Calculated properties

As measured, Se (P3121) has a band gap of 1.81 eV. We ran HSE06@PBE on Se (space group P3121) and found that its calculated band gap Eg is 1.02 eV.
As measured, GaTe0.5Se0.5 (alloy, monoclinic, C2/m) has a band gap of 1.8 eV (nanostructure, photoluminescence). We ran PBE0@PBE on ordered GaTe0.5Se0.5 (space group P-6m2) (at a pressure of 2 GPa) and found that its calculated band gap Eg is 1.41 eV.
We ran HSE06@PBE on a 2D form of TlGaTe2 (in-plane uniaxial ε = -1.5%, ⊥ shortest lattice translation) and found that its calculated band gap Eg is 1.07 eV.
When Li2TaNbO6 (space group R3) is calculated with PBE, the calculated band gap Eg is 4.10 eV.
When monoclinic AlNbO4 (space group C2/m) (+4.5% biaxial strain in the (100) plane) is calculated with HSE06@PBE, the calculated band gap Eg is 5.34 eV.
When ordered Sn0.5Si0.5O2 (space group C2221) (uniaxially strained by +0.8% along [100]) is calculated with r2SCAN, the calculated band gap Eg is 3.52 eV.
We ran mBJ on Y2OTe2 (space group P-6m2) (+2% uniaxial strain along [0001], other dimensions held) and found that its calculated band gap Eg is 1.16 eV.
When LaLuAl2O6 (space group Imm2) (-1.5% biaxial strain in the (100) plane) is calculated with PBEsol+D3(BJ), the calculated band gap Eg is 4.33 eV.
When HgPb2Sn (space group Cm) (at a pressure of 3 GPa) is calculated with LDA (VWN), the calculated band gap Eg is 0.00 eV.
When Ge9Si7 (space group P3m1) (+1% biaxial strain in the (10-10) plane) is calculated with PBE (remark: doubtful: the gap is so narrow that the bands may be crossed or inverted), the calculated band gap Eg is 0.07 eV.
When Ti2CO2 (space group I-4m2) (at 4 GPa) is calculated with PBE, the calculated band gap Eg is 0.88 eV.
As measured, unstrained SiC (4H, P63mc) has a band gap of 3.26 eV (indirect). When 4H-SiC (space group P63mc) (+3% biaxial strain in the (0001) plane) is calculated with GW (G₀W₀@PBEsol), the calculated band gap Eg is 2.79 eV.
We ran LAK on LaYO3 (space group R-3c) (at 2 GPa) and found that its calculated band gap Eg is 5.05 eV.
When MgBeZn2S4 (space group R3m) (uniaxially strained by +1.2% along [1-100]) is calculated with PBEsol, the calculated band gap Eg is 2.60 eV.
As measured, SrTiO3 (Pm-3m) has a band gap of 3.2 eV (powder, photoelectrochemical photocurrent spectrum). We ran r2SCAN on SrTiO3 (space group P4mm) and found that its calculated band gap Eg is 2.36 eV.
We ran WC on InAl3NAs3 (space group Cm) and found that its calculated band gap Eg is 0.43 eV.